compound  space group  system  theory  remark  result  observed
monoclinic Sc₂TiSiO₇  Cm  (010) slab, 13.0 Å film  DFT-PBEsol  -  ionization potential (IP) 6.30 eV  -
cubic ReSTe  F-43m  (001) slab, 15.1 Å film  DFT-PBE  doubtful: it includes the strain energy of another functional's geometry  surface energy 0.45 J/m^2  -
GeSe (germanium(II) selenide)  -  substitutional Sb impurity at the Ge site in a sheet, 1 in 16  DFT-PBEsol  doubtful  total magnetization of the cell 0.482 Bohr magnetons; largest local magnetic moment (spin contribution) 0.069 Bohr magnetons  -
trigonal CSi₃  P3m1  neutral C vacancy, 36-atom cell, C-rich  PET-OMat-S (machine-learned potential)  -  energy of formation -1.12 eV  -
ZnPS3  C2/m  neutral S-on-P antisite, 30-atom cell  PBE+D3(BJ)  doubtful: the moment doesn't fit the electron count, so bands are partly filled on this k-mesh  theoretical largest Eg near the Fermi energy 0.831 eV; theoretical energy separation between the highest filled and lowest empty states 0.000 eV  undoped ZnPS3 (C2/m): band gap 3.5 eV
orthorhombic FeGeSi  Ima2  -  DFT-PBEsol  -  magnetic moment 0.33 μB/atom  -
tetragonal EuMnCoAs₂  I-4m2  (100) slab, 7.9 Å film  DFT-PBEsol  -  E_vac − EF 4.00 eV  -
orthorhombic GeSe₂ (germanium(IV) selenide)  Fdd2  (010) slab, 15.5 Å film  PBE0@PBE  -  theoretical min. direct gap 3.026 eV  bulk GeSe2 (P21/c): band gap 2.5 eV (crystalline)
orthorhombic In₂NAs  Pmc2₁  -  DFT-PBEsol  -  density of states within about 0.4 eV of the Fermi energy 0.083 states/eV per atom  -
ZrTi2GeO8  Pm  neutral O vacancy (site 4 of 8), 24-atom cell, from the pure elements  DFT-PBEsol  -  energy of formation 3.82 eV  -
β-brass (CuZn)  Pm-3m  (110) slab, 8.4 Å film  r2SCAN+D3(BJ)  -  E_vac − EF 4.60 eV  -
Ga2SeS  P63mc  P substituting for S, under -1.5% of biaxial strain in the (0001) plane, 1 in 8  PW91  doubtful: the moment doesn't fit the electron count, so bands are partly filled on this k-mesh  theoretical largest Eg near the Fermi energy 0.940 eV; theoretical energy separation between the highest filled and lowest empty states 0.000 eV  -
orthorhombic Ge₂NbTiO₈  C222  -  DFT-r2SCAN  -  theoretical electronic band gap 0.00 eV  -
monoclinic RuCoSi₂  P2₁  -  DFT (LDA)  -  magnetic moment 0.00 μB/atom  -
wurtzite boron monophosphide  -  (10-10) slab, 5.5 Å film  DFT-PBEsol  -  conduction band minimum below the vacuum level 4.58 eV  -
cubic Ca₄SeO₃  Pm-3m  -  MACE-MPA-0 (machine-learned potential)  doubtful: the cell and its end members may not have kept one structure  CaSe–CaO mixing energy (Fm-3m endmembers as reference) 367.8 meV/atom  -